Ni5Pd4 (I4/mmm) was studied in DFT (r2SCAN), where its magnetic polarization J equals 0.56 T and its Fermi-level spin polarization equals -78 %.
Within r2SCAN+rVV10, Ca6 N1 P2 (No. 14) is found to have a magnetic polarization J of 0.052 T and a Fermi-level spin polarization of 100 %.
Within r2SCAN+U, Cu3 O12 V4 (No. 8) is found to have a magnetic polarization J of 0.062 T and a Fermi-level spin polarization of -100 %.
Within r2SCAN+U, Mn4 O12 P3 (No. 9) is found to have a magnetic polarization J of 0.73 T.
O9 Sn1 V3 (No. 9) was studied in r2SCAN+U, where its magnetic polarization J equals 0.055 T.
Within DFT (r2SCAN), Gd2Co17 (R-3m) is found to have a magnetic polarization J of 0.69 T and a Fermi-level spin polarization of -68 %. Measurements on it find a saturation magnetisation of 0.73 T (Th2Zn17 type, 298 K).
Within r2SCAN+U+rVV10, Rb3MnCl7 (P4/mbm) is found to have a magnetic polarization J of 0.11 T.
Ge6 Mn6 Sc1 (No. 71) was studied in DFT (r2SCAN), where its magnetic polarization J equals 0.81 T and its Fermi-level spin polarization equals -15 %.
Ni3 Te4 V1 (No. 215) was studied in DFT (r2SCAN), where its magnetic polarization J equals 0.15 T and its Fermi-level spin polarization equals -18 %.
Within r2SCAN+U, Co3 Mg1 Ni1 O8 (No. 166) is found to have a magnetic polarization J of 0.085 T.
Ba4 Br3 Ga1 (No. 13) was studied in r2SCAN+rVV10, where its magnetic polarization J equals 0.013 T and its Fermi-level spin polarization equals -46 %.
Within DFT (r2SCAN), Cr1 Fe2 Rh5 (No. 55) is found to have a magnetic polarization J of 0.60 T and a Fermi-level spin polarization of -23 %.
Ca3SnN (Pm-3m) was studied in DFT (r2SCAN), where its magnetic polarization J equals 0.044 T and its Fermi-level spin polarization equals -34 %.
Within DFT (r2SCAN), Li3 Np3 Ru1 S8 (No. 166) is found to have a magnetic polarization J of 0.37 T and a Fermi-level spin polarization of 100 %.
Within r2SCAN+U, Cu1 Fe1 La2 O6 (No. 12) is found to have a magnetic polarization J of 0.30 T.
Within DFT (r2SCAN), Cs2CoPu3O12 (R-3m) is found to have a magnetic polarization J of 0.27 T and a Fermi-level spin polarization of 98 %.
Mg2WMoO6 (P21/c) was studied in r2SCAN+U, where its magnetic polarization J equals 0.43 T.
Ag3 La4 Zn1 (No. 25) was studied in DFT (r2SCAN), where its magnetic polarization J equals 0.055 T and its Fermi-level spin polarization equals 22 %.
La2 Mn2 O7 Sr1 (No. 107) was studied in r2SCAN+U, where its magnetic polarization J equals 0.60 T and its Fermi-level spin polarization equals 100 %.
Within r2SCAN+U, BaW6O18 (P6mm) is found to have a magnetic polarization J of 0.019 T and a Fermi-level spin polarization of 7 %.
Within DFT (r2SCAN), Cu1 Pd5 (No. 65) is found to have a magnetic polarization J of 0.094 T and a Fermi-level spin polarization of -6 %.
Within DFT (r2SCAN), Co1 Ru4 Zr5 (No. 123) is found to have a magnetic polarization J of 0.091 T and a Fermi-level spin polarization of 29 %.
Co3 Fe2 Ni4 (No. 12) was studied in DFT (r2SCAN), where its magnetic polarization J equals 1.66 T and its Fermi-level spin polarization equals -55 %.
Within r2SCAN+U, CsPuF4 (Pnma) is found to have a magnetic polarization J of 0.55 T.
Within r2SCAN+U, Al1 Cr1 O4 (No. 65) is found to have a magnetic polarization J of 0.21 T and a Fermi-level spin polarization of 100 %.
NiTa2O6 (P321) was studied in r2SCAN+U, where its magnetic polarization J equals 0.079 T.
Within DFT (r2SCAN), KUBS4 (P21/m) is found to have a magnetic polarization J of 0.15 T.
Within DFT (r2SCAN), Co1 Rh5 (No. 164) is found to have a magnetic polarization J of 0.39 T and a Fermi-level spin polarization of -20 %.
Within r2SCAN+U, Y2NiMnO6 (P21/c) is found to have a magnetic polarization J of 0.54 T. Experimentally, Y2NiMnO6 (P21/c) has a saturation moment per atom of 0.485 μB (polycrystal, magnetisation at 5 K and 5 T).
Ge1 Sc1 Ta1 (No. 129) was studied in DFT (r2SCAN), where its magnetic polarization J equals 0.12 T and its Fermi-level spin polarization equals 24 %.
Within DFT (r2SCAN), Co5 Cr1 Ir6 (No. 71) is found to have a magnetic polarization J of 0.81 T and a Fermi-level spin polarization of -26 %.
FeNb4Te4 (Pbam) was studied in r2SCAN+rVV10, where its magnetic polarization J equals 0.10 T and its Fermi-level spin polarization equals 51 %.